DFT-PBEsol gives Zr3TiO8 (Cmmm, No. 65) a bulk modulus of 214 GPa. r²SCAN+D3(BJ) predicts that HfSn4S4Se6 (P3m1, No. 156) has a lattice constant a of 3.747 Å, a lattice constant c of 30.55 Å, a density of 5.612 g/cm³, a mean distance to the nearest neighbour of 2.639 Å, a shortest distance from Se to its first shell of neighbours of 2.676 Å and a longest distance from Se to its first shell of neighbours of 2.690 Å. PBEsol+SOC predicts that NaMoTl2F6 (Fm-3m) has a net moment of 0.30 μB/atom. r²SCAN+SOC predicts that Fe2NiPt (P4/mmm, No. 123) has a density of states within about 0.2 eV of the Fermi level of 0.573 states/eV per atom, a largest spin moment on one atom of 3.022 μB and a largest orbital moment on one atom, in size of 0.069 μB. DFT-HSE06 predicts that Cu6Fe2SnS8 (P-4m2, No. 115) (+1.5% biaxial strain in the (001) plane) (remark: not the ground state; doubtful: the run may have ended in a false, metastable or unconverged electronic or spin state) has a largest spin moment on one atom of 3.519 μB. SCAN+rVV10 predicts that Mn2Pd3Ag4Au2 (C2/m, No. 12) (spins alternating (001) planes) has a net moment of 0.00 μB/atom. SevenNet-l3i5 (machine-learned potential) gives PbBiSe2F (P4/nmm, No. 129) an energy of formation of -0.99 eV/atom. PET-OMat-S (machine-learned potential) gives Ta2PtSi2 (Immm, No. 71) a lowest optical phonon at the zone centre (negative if imaginary) of 56.27 cm⁻¹. DFT-HSE06 predicts that MgSc4Ag2Zn (R-3m, No. 166) has a volume of 20.5 Å³/atom. MACE-MPA-0 (machine-learned potential) predicts that Mn2Co3Pt4Ni3 (P2/m, No. 10) has a volume of 13.1 Å³/atom. DFT-PBEsol predicts that Sn2PbSi5 (Cmm2, No. 35) has a density of states within about 0.2 eV of the Fermi level of 0.093 states/eV per atom. r²SCAN+D3(BJ) gives CS14 (R-3m, No. 166) (-1.5% biaxial strain in the (0001) plane) a volume of 25.1 Å³/atom. As measured, unstrained CS14 (R-3m) has a volume of 25.30 Å³/atom (diffraction).